Simulation summary

DFT-LDA run on ScBi3S2Se2Te2, sheet (remark: doubtful) finished: E_vac − E_VBM = 6.2 eV
r2SCAN+D3(BJ) run on Hf2Sn2S3Se5 (space group Cm) finished: formation energy from the elements = -1.1 eV/atom
r2SCAN meta-GGA run on wurtzite AlN (space group P63mc) finished: bulk modulus B_0 = 211 GPa [experiment: bulk modulus 201 GPa]
WC run on triclinic H₅As₃O₁₀ (space group P-1) finished: computed band gap E_g = 3.1 eV
DFT (PBEsol) run on (0001) C40 NbSi₂ surface (space group P6₄22), film 8.8 angstroms in thickness finished: workfunction = 4.1 eV [experiment: NbSi2 (P6222): work function 4.2 eV]
DFT-LDA run on (001) monoclinic CuAl₂ surface (space group P2/m), film 19.6 angstroms in thickness finished: density of states within about 0.2 eV of the Fermi energy = 0.335 states/eV per atom
HSE06@PBE run on orthorhombic ordered Ge₀.₅Si₀.₅O₂ (space group Cmmm) finished: computed band gap E_g = 4.6 eV
PBE+D3(BJ) run on W2S3Te (space group Pmc21), sheet, 1 layer (remark: doubtful) finished: conduction band minimum below the vacuum level = 3.2 eV
PET-MAD-S 1.6 (machine-learned potential) run on monoclinic ordered Ta₀.₅Nb₀.₅P₂ (space group Cm) (remark: without LO-TO splitting) finished: top zone-centre optical mode = 399 cm^-1
HSE06 hybrid DFT run on (110) cubic CaB₆ surface (space group Pm-3m), film 8.8 angstroms in thickness finished: workfunction = 5.1 eV [experiment: CaB6 (Pm-3m): work function 2.86 eV (thermionic emission)]
DFT (PBEsol) run on GaTi₂Si, film, in (010) orientation,, approximately 10 Å thick, indexed in the ordered unit cell, with Cd on the outermost Ga sites finished: net magnetization = 0.2 μB per atom
DFT (PBEsol) run on cubic Cd₂LaCa (space group Fm-3m), neutral calcium on the lanthanum site (Ca(La)), 32-atom cell, μ_i = μ_i(pure element) finished: defect formation energy = 0.1 eV
DFT (PBEsol) run on Al5P3N2 (space group R3m), (11-20) surface, 7.2 Å film finished: conduction band minimum below the vacuum level = 3.8 eV
DFT-LDA run on cubic ordered HgTe₀.₇₅Se₀.₂₅ (space group P-43m) finished: formation energy from the elements = -0.2 eV/atom
SevenNet-0 (machine-learned potential) run on monoclinic ordered NiGe₀.₅Si₀.₅ (space group P2₁/m) (remark: without LO-TO splitting) finished: top zone-centre optical mode = 338 cm^-1
DFT-LDA run on tetragonal CdAgSb₃ (space group I4mm) finished: formation energy from the elements = 0.2 eV/atom
DFT (PBE) run on (001) orthorhombic Nb₂TaC₃ surface (space group Immm), film 14.3 angstroms in thickness finished: workfunction = 3.8 eV
DFT (PBE) run on (001) orthorhombic NiSi surface (space group Pmmn), film 18.7 angstroms in thickness (remark: doubtful: it includes the strain energy of another functional's geometry) finished: surface formation energy = 1.8 J m⁻²
DFT (PBEsol) run on tetragonal AgO (space group P4₂/mmc), substitutional boron impurity at the oxygen site (B(O)), 25% B-doped, under -0.8% (001) epitaxial strain finished: lattice parameter a = 3.201 Å, lattice constant c = 5.527 Å, average distance from the dopant site to its 4 nearest neighbors = 2.097 Å, ΔV_atom/V_atom = 0.058 %
DFT-LDA run on monoclinic Al₅Ag (space group P2/m) finished: minimum nearest-neighbour distance = 2.773 Å
PBE+D3 run on tetragonal C₃Si (space group P-4m2), neutral silicon on the carbon site (Si(C)) (next to 2 C and 2 Si), 32-atom supercell at +1% equibiaxial strain parallel to (001), Si-rich growth conditions (remark: doubtful: it includes the strain energy of another functional's geometry) finished: defect formation energy = 3.6 eV
PET-MAD-S 1.6 (machine-learned potential) run on (11-20) rhombohedral YNa₃Cl₆ surface (space group R-3), film 10.5 angstroms in thickness finished: surface formation energy = 0.3 J m⁻²
DFT (PBE) run on tetragonal TaHf₂C₃ (space group I4/mmm), neutral hafnium monovacancy (V(Hf)), cell size N_atoms = 30 finished: mean outward displacement of first-shell atoms from the defect site = 0.071 Å, maximum atomic displacement in the host lattice = 0.118 Å
DFT (PBEsol) run on (0001) α-Zr surface (space group P6₃/mmc), film 10.2 angstroms in thickness finished: workfunction = 4.3 eV [experiment: Zr (P63/mmc): work function 4.12 eV (thermionic emission)]
TPSS run on (110) thortveitite-type V₂Cd₂O₇ surface, film 5.5 angstroms in thickness finished: conduction band minimum below the vacuum level = 4.6 eV
r2SCAN meta-GGA run on (110) orthorhombic ordered W₀.₅Mo₀.₅Si₂ surface (space group Cmme), film 7.8 angstroms in thickness finished: density of states within about 0.2 eV of the Fermi energy = 0.410 states/eV per atom
SevenNet-0 (machine-learned potential) run on monoclinic HfZrSiO₆ (space group P2) finished: mean atomic volume = 21 Å³ per atom
DFT (PBEsol) run on AgTlTe (space group Pnma) (remark: doubtful: it includes the strain energy of another functional's geometry) finished: formation energy from the elements = -0.2 eV/atom [experiment: formation enthalpy -62.8 kJ/mol (298 K, EMF)]
HSE06 hybrid DFT run on In₃ScTe₄, film, in (100) orientation,, roughly 8 Å in thickness, outermost Te sites occupied by S finished: conduction band minimum below the vacuum level = 4.6 eV
r2SCAN+rVV10 run on hexagonal WNbSe₄ (space group P-6m2), neutral niobium on the tungsten site (Nb(W)), cell size N_atoms = 24 finished: mean outward displacement of first-shell atoms from the defect site = 0.034 Å, maximum atomic displacement in the host lattice = 0.034 Å
DFT (PBEsol) run on 1T-TiSe₂ (remark: doubtful: it includes the strain energy of another functional's geometry) finished: formation energy from the elements = -1.1 eV/atom
rSCAN run on LiBO2 (space group I-42d), (110) surface, 7.4 Å film finished: conduction band minimum below the vacuum level = 0.7 eV